DFT results

formula  space group  case  method  volume [Å³/atom]  experiment
Zr2OF5  I4/mmm  -  SevenNet-l3i5 (machine-learned potential)  18.4  -
HfZr2S6  P-31m, no. 162  -  r2SCAN+D3(BJ)  22.5  -
Ir2AgRu4  Imm2, no. 44  at a pressure of 6 GPa  PBEsol  13.7  -
Ti2MoGe2Si4  C222  +0.75% biaxial strain in the (100) plane  r2SCAN  14.5  -
CrOF2  C2/c  -  AM05  11.1  -
Lu2NBi  P4/nmm, no. 129  -  PET-OMat-S (machine-learned potential)  22.1  -
Ta3Nb4  I4/mmm, no. 139  -  MACE-MPA-0 (machine-learned potential)  18.3  -
Cd2Zn2S3Se  R3m, no. 160  -  PBEsol  22.8  -
LaAu6Si2  P4/mmm  +1.6% biaxial strain in the (001) plane  CHGNet 0.3.0 (machine-learned potential)  19.4  -
Ca4BiSe2Cl  I4/mmm, no. 139  -  HSE06  28.3  -
C2H2Cl4  P2_1/c, no. 14  -  rVV10  16.9  volume 18.25 Å³/atom (150 K, diffraction)
Ca5MgSe6  P-62m, no. 189  -  HSE06  30.8  -